NaAuSe₂O₆ [P-1] by hybrid DFT (HSE06) → average volume per atom 19.2 Å³ per atom
alpha-ZnP2 [P43212] by hybrid DFT (HSE06) → average volume per atom 20.0 Å³ per atom; vs observed: volume 19.82 Å³/atom (diffraction)
Ta₂Cd₂O₇ [C2/m] by DFT (r2SCAN) → average volume per atom 15.5 Å³ per atom; vs observed: Ta2Cd2O7 (Fd-3m): volume 12.71 Å³/atom (diffraction)
IrSn₇Ag₃₂Se₃₂ [Cm] by r2SCAN+rVV10 → average volume per atom 24.0 Å³ per atom
AgCa₁₆Si₇O₃₂ [Cm] by DFT (r2SCAN) → average volume per atom 13.9 Å³ per atom
BiZr₂Sc [Cmcm] by DFT (PBEsol) → average volume per atom 23.5 Å³ per atom
Ag₂P₂O₇ [C2/m] by DFT (r2SCAN) → average volume per atom 12.7 Å³ per atom
Ir₃ZrMg₂ [Cmmm] by DFT (r2SCAN) → average volume per atom 15.8 Å³ per atom
Sn₂Pd₉Hf [P4/mmm] by DFT (r2SCAN) → average volume per atom 15.9 Å³ per atom
rock-salt TiN [Fm-3m] by DFT (r2SCAN) → average volume per atom 9.5 Å³ per atom; vs observed: volume 9.51 Å³/atom (diffraction)
CuHg2AlS4 [I-42m] by r2SCAN+rVV10 → average volume per atom 21.6 Å³ per atom
Ni4Ga3Ge [R3] by DFT (PBEsol) → average volume per atom 12.2 Å³ per atom
SnCdAg₂SeS₃ [Cm] by r2SCAN+rVV10 → average volume per atom 24.9 Å³ per atom
NiMn₃ [Pmm2] by DFT (r2SCAN) → average volume per atom 13.0 Å³ per atom
CaMnSe2 [R-3m] by r2SCAN+rVV10 → average volume per atom 22.7 Å³ per atom
DyPdAl [Pnma] by DFT (r2SCAN) → average volume per atom 19.6 Å³ per atom
Fe₃ZrGe₂ [P6₃/mmc] by DFT (r2SCAN) → average volume per atom 14.6 Å³ per atom
HfDyF₇ [P2₁] by DFT (r2SCAN) → average volume per atom 15.3 Å³ per atom
SnIrMg [F-43m] by DFT (r2SCAN) → average volume per atom 20.2 Å³ per atom
Mg₅Te₄S [I-4m2] by r2SCAN+rVV10 → average volume per atom 30.9 Å³ per atom
Be₂ZnS₃ [Cmc2₁] by DFT (r2SCAN) → average volume per atom 16.0 Å³ per atom
NbSe₅ [Cmcm] by optB86b-vdW → average volume per atom 24.8 Å³ per atom
ScAl15Si8Se8 [C2] by r2SCANh → average volume per atom 23.6 Å³ per atom
AgSc7Hf16N16 [Fmmm] by DFT (PBEsol) → average volume per atom 13.8 Å³ per atom
CaYO₄ [Cm] by DFT (r2SCAN) → average volume per atom 13.9 Å³ per atom
spinel Co₃O₄ by DFT (r2SCAN) → average volume per atom 9.3 Å³ per atom; vs observed: volume 9.43 Å³/atom (296 K, diffraction)
Al₃Th₂Si [P6/mmm] by DFT (r2SCAN) → average volume per atom 22.5 Å³ per atom
La2SnO [P4/nmm] by r2SCAN+rVV10 → average volume per atom 26.3 Å³ per atom
NiTb₃Si₂ [Pnma] by DFT (r2SCAN) → average volume per atom 22.0 Å³ per atom
Y4Ga2O9 [P21/c] by DFT (r2SCAN) → average volume per atom 14.0 Å³ per atom
Sc35FeSb18P18 [P3m1] by DFT (r2SCAN) → average volume per atom 21.9 Å³ per atom
ZnRh₂Sr₂ [Immm] by DFT (r2SCAN) → average volume per atom 22.4 Å³ per atom